With DFT-PBEsol, we obtain for VAu₂AgSe₄ (P4̄2m) a theoretical band gap of 0.37 eV. With DFT-HSE06, we obtain for WYN₃(001) surface (C2/c) (11.6 Å thick film) a theoretical band gap of 2.63 eV. Calculations on IrRu₂Hf₃ (P4/mmm) with HSEsol yield a theoretical band gap of 0.00 eV. Calculations on WSc(110) surface (P4/nmm) (9.1 Å thick film) with r²SCAN+SOC yield a theoretical band gap of 0.00 eV. Calculations on Sc2TiNbGe2 (P-4m2) with DFT-HSE06 yield a theoretical band gap of 0.00 eV. Calculations on WVSi₄(110) surface (P4/mmm) (9.0 Å thick film) with DFT-r2SCAN yield a theoretical band gap of 0.00 eV. With DFT-HSE06, we obtain for NiPS(110) surface (P2₁/c) (7.7 Å thick film) a theoretical band gap of 0.00 eV. With GW (G0W0@r²SCAN), we obtain for WLiNaO₄ (R3) (remark: doubtful: the k-mesh, or the interpolation on it, may be too coarse) a theoretical band gap of 7.16 eV. Calculations on SnSr₄P(101) surface (P4/mmm) (13.1 Å thick film) with HSE12 yield a theoretical band gap of 0.00 eV. With revM11, we obtain for Ba₄Si₂SeS₇ (P1) a theoretical band gap of 8.56 eV. With DFT-HSE06, we obtain for AgRbF₂(101̄0) surface (R3̄m) (11.8 Å thick film) a theoretical band gap of 2.26 eV. With DFT-HSE06, we obtain for Au₃LaSr(110) surface (Cmcm) (7.9 Å thick film) a theoretical band gap of 0.00 eV. With r²SCAN+rVV10, we obtain for SnMn₂Sr₂O₈(110) surface (C2/m) (5.2 Å thick film) a theoretical band gap of 1.30 eV. With DFT-r2SCAN, we obtain for carborundum (SiC) (Amm2) a theoretical band gap of 0.53 eV. In the lab, SiC (phase not stated) shows a band gap of 2.9 eV. Calculations on GaO (P41212) with WC yield a theoretical band gap of 3.63 eV. With HSEsol, we obtain for AuPdV(110) surface (I4mm) (9.7 Å thick film) a theoretical band gap of 0.00 eV. Calculations on Ti₂NbSiC₄(112̄0) surface (P3m1) (4.9 Å thick film) with r²SCAN+SOC yield a theoretical band gap of 0.00 eV. With mBEEF, we obtain for the (110) surface of YPd2Sn (Fm-3m) (7.1 Å film) a theoretical band gap of 0.00 eV. When bulk YPd2Sn (Fm-3m) is measured, the band gap is 0 eV (a metal, no gap). Calculations on ScNaGe₂O₆(001) surface (C2/c) (10.7 Å thick film) with DFT (LDA) yield a theoretical band gap of 1.69 eV. With HISS, we obtain for Al₂Sr₃Ge₂ (Immm) a theoretical band gap of 0.00 eV. With DFT-HSE06, we obtain for CoMoNbTi(010) surface (Imm2) (8.5 Å thick film) a theoretical band gap of 0.00 eV. With HSE12s, we obtain for a (112̄0)-oriented film of Zn₂Zr₃La₂ (≈8-Å-thick layer, indices in the ordered crystal's lattice basis) a theoretical band gap of 0.00 eV. With DFT-HSE06, we obtain for the (110) surface of Mg13Mn (C2/m) (14.2 Å film) (remark: not the ground state) a theoretical band gap of 0.00 eV. Calculations on the (010) surface of Sr2Ag2Ge (C2/c) (6.0 Å film) with DFT-HSE06 yield a theoretical band gap of 0.00 eV. With DFT-HSE06, we obtain for NiMoTi₄ (P4/mmm) a theoretical band gap of 0.00 eV. Calculations on Ti₅Ge(100) surface (Cmmm) (7.8 Å thick film) with DFT-HSE06 yield a theoretical band gap of 0.00 eV. With v2-sregTM, we obtain for NiRuSi(001) surface (Pnma) (10.4 Å thick film) a theoretical band gap of 0.00 eV. With LDA+U, we obtain for Ga2NbPO8 (P-4) a theoretical band gap of 4.51 eV. Calculations on Mg₃Pt₂ (C2/m) with HSE12s+SOC yield a theoretical band gap of 0.00 eV. Calculations on a (001)-oriented film of In₂Ag₆Au₃ (ca. 10 Å thick, in the ordered crystal's own setting, outermost Ag sites occupied by Co) with HISS yield a theoretical band gap of 0.00 eV. Calculations on MoBaF₆ (R3̄) with DFT-PBEsol yield a theoretical band gap of 0.00 eV. Calculations on the (101) surface of U3Si (I4/mcm) (7.3 Å film) with HSE03 yield a theoretical band gap of 0.00 eV. Experimentally, bulk U3Si (I4/mcm) has a band gap of 0 eV (metallic, no gap).